Calculated properties

Compound & Symmetry & System & Functional & Remark & Average volume per atom [Å3/atom] & measured \\
\hline
potassium tin zinc telluride K2SnZn2Te4 & C2/m & - & HISS & - & 33.1 & - \\
Fe3Cu & P63/mmc & - & HSE & - & 12.8 & - \\
PtSeSO8 & Cm & -1.6% biaxial strain in the (010) plane & rev-vdW-DF2 & - & 13.8 & - \\
Li1 N1 O2 & Imm2 & - & HSE & - & 10.3 & - \\
YPt2Al3 & P6/mmm & - & r2SCAN+SOC & - & 17.4 & - \\
Al1 As3 B1 Ga1 & P3m1 & - & WC & - & 19.8 & - \\
TaCu2In & Fm-3m & - & PET-OMat-S (machine-learned potential) & - & 15.7 & - \\
Nb8AlGaGe2 & P422 & - & HSE & - & 16.9 & - \\
Cu2 Ge1 S2 Te1 & Imm2 & uniaxial strain ∥ [010]: +2% & PBEsol+D3(BJ) & - & 20.3 & - \\
Cd1 Ga1 In1 Se2 Te2 & C2 & - & MACE-MPA-0 (machine-learned potential) & - & 32.5 & - \\
intermetallic Zn3PdCu4 & Im-3m & - & HSE & - & 13.2 & - \\
niobium vanadium oxide NbVO5 & P4/nmm & - & r²SCAN & - & 13.4 & - \\
barium osmium bismuth oxide Ba2OsBiO6 & R-3 & uniaxial strain ∥ [1-100]: -0.75% & r²SCAN & not the ground state; doubtful: the cells may differ in a second way, such as a distortion that only some of them made, so their differences needn't come from the stated change & 15.4 & - \\
wolframite-type indium tantalate & - & biaxially strained by +1% in the (001) plane & GGA-PBEsol & - & 12.2 & unstrained InTaO4 (P2/c): volume 11.98 Å³/atom (diffraction) \\
MgHg5ZnTe7 & R3m & - & r²SCAN & - & 34.2 & - \\
zirconium nickel germanide Zr4NiGe & I422 & - & r²SCAN & - & 19.3 & - \\
beta-TaNO & P21/c & +0.8% biaxial strain in the (010) plane & GGA-PBEsol & - & 10.7 & unstrained TaNO (P21/c): volume 10.66 Å³/atom (diffraction) \\
As2 B3 In1 Sb2 & R3m & - & HISS & - & 18.8 & - \\
rock-salt titanium mononitride & Fm-3m & biaxially strained by -1.2% in the (111) plane & HISS & - & 9.1 & unstrained TiN (Fm-3m): volume 9.49 Å³/atom (diffraction) \\
TaNbWMo3 & Pm & - & r²SCAN & - & 16.3 & - \\
infinite-layer SrCuO2 & P4/mmm & -1.6% biaxial strain in the (001) plane & r²SCAN & - & 12.8 & - \\
intermetallic Zr4FeNi & I422 & - & GGA-PBEsol & - & 17.8 & - \\
W2NbB2 & P4/mbm & - & MS1 & - & 11.8 & - \\
copper aluminum tin telluride CuAlSnTe4 & I-4 & - & r²SCAN & - & 31.7 & - \\
Sb2 Se2 Te1 & R3m & uniaxial strain ∥ [1-100]: -2.4% & r2SCAN+D3(BJ) & - & 28.6 & unstrained Sb2 Se2 Te1 (R3m): volume 28.79 Å³/atom (diffraction) \\
intermetallic IrIn2 & C2/m & - & HISS & - & 19.6 & - \\
sodium platinum selenide NaPt2Se3 & R-3m & - & r²SCAN & - & 23.1 & - \\
ordered InAs0.6Sb0.4 & R3m & - & PET-MAD-S 1.6+D3(BJ) (machine-learned potential) & - & 30.4 & - \\
gold silver telluride AuAgTe4 & P2/c & - & vdW-DF3-opt2 & - & 28.0 & volume 27.81 Å³/atom (diffraction) \\
potassium hydrogen sulfide (KHS) & R3m & - & HSE & - & 23.8 & - \\
tungsten indium silicide W2InSi3 & P4mm & - & GGA-PBEsol & - & 14.9 & - \\
intermetallic EuMg6In2 & P4/mmm & - & HSE & - & 25.8 & - \\